Computed values

## elpasolite Cs2LiYCl6 (Fm-3m), +1% uniaxial strain along [110]
r2SCAN meta-GGA results
E(ε) − E(0): 0.285 meV atom⁻¹
uniaxial stress σ (positive in tension): 0.311 GPa

## SnGe3O8 (P2)
DFT (PBEsol) results
remark: without LO-TO splitting
top zone-centre optical mode: 768 cm^-1

## Cd3ZnTe4 (P-43m)
DFT (PBE) results
remark: without LO-TO splitting
top zone-centre optical mode: 154 cm^-1

## tetragonal NaBr2F (P4/mmm)
PET-MAD-S 1.6 (machine-learned potential) results
formation energy from the elements: -1.41 eV/atom

## Sc2Ga2SiO8 (C2/m)
DFT (PBE) results
remark: doubtful: it includes the strain energy of another functional's geometry
formation energy from the elements: -2.57 eV/atom

## orthorhombic Ni3PtSi4 (Cmc21), +1.6% uniaxial strain along [010], other dimensions held
WC results
electronic density of states near the Fermi level (within about 0.4 eV): 0.302 states/eV per atom
E(ε) − E(0): 2.954 meV atom⁻¹
uniaxial stress σ (positive in tension): 4.116 GPa

## cubic ordered Ba0.5Ca0.5TiO3 (Fm-3m), +2% biaxial strain in the (110) plane
rigid-ion Morse (force field) results
cell volume per atom: 12.5 A^3/atom

## ordered GaTe0.5Se0.5, atomically thin sheet
PBEsol+D3(BJ) results
remark: doubtful: it includes the strain energy of another functional's geometry
formation energy from the elements: -0.28 eV/atom

## rocksalt tin telluride (Fm-3m), +1.5% biaxial strain in the (0001) plane
DFT (PBEsol) results
E(ε) − E(0): 2.909 meV atom⁻¹
mean in-plane stress σ_∥ (positive = tensile): 1.000 GPa

## monoclinic ordered Sn0.5Ge0.5O2 (P21/c), +1% biaxial strain in the (001) plane, other dimensions held
PET-MAD-S 1.6 (machine-learned potential) results
E(ε) − E(0): 3.063 meV atom⁻¹
mean in-plane stress σ_∥ (positive = tensile): 4.487 GPa

## B1 sodium bromide, +0.75% biaxial strain in the (111) plane
PBE+SOC results
cell volume per atom: 27.7 A^3/atom
measured: unstrained NaBr (Fm-3m): volume = 26.64 Å³/atom (diffraction)

## ScGa2AlN4 (Cmmm)
DFT (PBE) results
theoretical electronic band gap: 0.45 eV

## rhombohedral WNb2TaP4 (R3m)
DFT (PBE) results
electronic density of states near the Fermi level (within about 0.2 eV): 0.856 states/eV per atom

## cubic potassium niobate, -2.4% uniaxial strain along [111], other dimensions held
rev-vdW-DF2 results
E(ε) − E(0): 7.412 meV atom⁻¹
uniaxial stress σ (positive in tension): -7.734 GPa

## WMoTa2S8 (P3m1)
PBE+D3(BJ) results
lattice constant a: 3.227 Å
c lattice constant: 24.05 Å
ρ_calc: 6.874 g cm⁻³
mean distance to the closest neighbouring atom: 2.434 Å
min. S–1NN distance: 2.415 Å
maximum first-shell S–neighbour separation r_max: 2.452 Å

## hexagonal ZnTi4SiC2 (P-6m2)
DFT (PBEsol) results
formation energy from the elements: -0.73 eV/atom